First-principles data

GLLB-SC gives 2H-GaP (-0.8% biaxial strain in the (10-10) plane) an orientationally averaged effective hole mass (harmonic average) of 0.290 mₑ. In experiments on unstrained GaP (F-43m), the hole mass is 0.67 m_e (300 K).

DFT-PBEsol predicts that Pb2AlTaO6 (Fm-3m) has an orientationally averaged effective hole mass (harmonic average) of 0.430 mₑ, a G<sub>H</sub> of 97.97 GPa, a Young's modulus E in the Hill approximation of 250.5 GPa, a second-order elastic constant C<sub>11</sub> of 297.9 GPa and a second-order elastic constant C<sub>12</sub> of 133.9 GPa.

DFT-PBE predicts that orthorhombic Ti<sub>2</sub>NbVO<sub>8</sub> (Immm) (-0.8% biaxial strain in the (010) plane) has a magnetic moment of 0.17 Bohr magnetons per atom.

SevenNet-0 (machine-learned potential) gives orthorhombic HCrO<sub>2</sub> (Pnma) a volume per atom of 8.6 Å3/atom. Measurements on HCrO2 (Pmn21) find a volume of 7.70 Å³/atom (diffraction).

GFN1-xTB (tight binding) gives rock-salt PbSe (Fm-3m) (-1.6% uniaxial strain along [110]) a volume per atom of 25.9 Å3/atom. As measured, unstrained PbSe (Fm-3m) has a volume of 28.45 Å³/atom (120 K, diffraction).

DFT-r2SCAN predicts that orthorhombic Na<sub>9</sub>Ga<sub>4</sub> (Cmcm) (at 3 GPa) (remark: doubtful) has a density of states within about 0.4 eV of the Fermi energy of 0.348 states/eV per atom.

PBEsol+U predicts that rhombohedral CdZnSSe (R3m) (-0.5% biaxial strain in the (0001) plane) has a volume per atom of 22.9 Å3/atom.

SevenNet-0 (machine-learned potential) gives orthorhombic ScGeSbTe<sub>4</sub> (Cmme) a heat of formation of -0.42 eV atom⁻¹.